{"formula": "Zn3BeSi2O8", "sg": "R3", "xc": "r²SCAN", "bulk elastic modulus [GPa]": 145}
{"formula": "GeO6W2", "sg": "P21/c, #14", "xc": "r²SCAN+U", "bulk elastic modulus [GPa]": 247}
{"formula": "TiZn2In", "sg": "P4/mmm", "xc": "r²SCAN", "bulk elastic modulus [GPa]": 104}
{"formula": "antiperovskite InLu3N", "sg": "Pm-3m, #221", "xc": "r²SCAN", "bulk elastic modulus [GPa]": 104}
{"formula": "ZnCo2Se4", "sg": "C2/m", "xc": "r²SCAN+rVV10", "bulk elastic modulus [GPa]": 81}
{"formula": "TiV2O6", "sg": "P42/m", "xc": "r²SCAN+U", "bulk elastic modulus [GPa]": 205}
{"formula": "Cd3Ge2Te3Se2", "sg": "R3m", "xc": "r²SCAN+rVV10", "bulk elastic modulus [GPa]": 46}
{"formula": "LiMgO3Ta", "sg": "Imm2, #44", "xc": "r²SCAN+rVV10", "bulk elastic modulus [GPa]": 185}
{"formula": "tetragonal O3PbTe", "xc": "r²SCAN", "bulk elastic modulus [GPa]": 36}
{"formula": "Al6Mg5O14", "sg": "Pmma, #51", "xc": "GGA-PBEsol", "bulk elastic modulus [GPa]": 172}
{"formula": "Ba6BiIrPt", "sg": "P312, #149", "xc": "r²SCAN+rVV10", "bulk elastic modulus [GPa]": 14}
{"formula": "scheelite-type O4VY", "experiment": "bulk modulus = 138 GPa (powder, high-pressure XRD)", "xc": "r²SCAN+rVV10", "bulk elastic modulus [GPa]": 160}
{"formula": "GaInMgSe2Te2", "sg": "C2, #5", "xc": "r²SCAN+rVV10", "bulk elastic modulus [GPa]": 33}
{"formula": "Cu2NaO4Y", "sg": "I4/mmm, #139", "xc": "r²SCAN+U", "bulk elastic modulus [GPa]": 150}
{"formula": "InNi4Sc", "sg": "F-43m, #216", "xc": "r²SCAN", "bulk elastic modulus [GPa]": 164}
{"formula": "NbOTi2", "sg": "P21, #4", "xc": "r²SCAN+rVV10", "bulk elastic modulus [GPa]": 189}
{"formula": "Bi2Cs4Mg", "sg": "R-3m, #166", "xc": "r²SCAN", "bulk elastic modulus [GPa]": 9}
{"formula": "Mn2NaO12Pb2V3", "sg": "I41/acd, #142", "xc": "r²SCAN+U", "bulk elastic modulus [GPa]": 96}
{"formula": "AlLiN8Si3W2", "sg": "Pm, #6", "xc": "r²SCAN", "bulk elastic modulus [GPa]": 153}
{"formula": "AgTe", "sg": "P-3m1", "xc": "r²SCAN+rVV10", "bulk elastic modulus [GPa]": 29}
{"formula": "ordered Sn0.5Ge0.25Si0.25", "sg": "P63mc, #186", "xc": "r²SCAN", "bulk elastic modulus [GPa]": 59}
{"formula": "B2O3", "sg": "Imm2, #44", "experiment": "B2O3 (amorphous, glass): bulk modulus = 14.2 GPa (ultrasonic)", "xc": "r²SCAN", "bulk elastic modulus [GPa]": 156}
{"formula": "As7In4Rb9", "sg": "Cmce, #64", "xc": "r²SCAN+rVV10", "bulk elastic modulus [GPa]": 20}
{"formula": "ErWB4", "sg": "Cmmm", "xc": "r²SCAN", "bulk elastic modulus [GPa]": 234}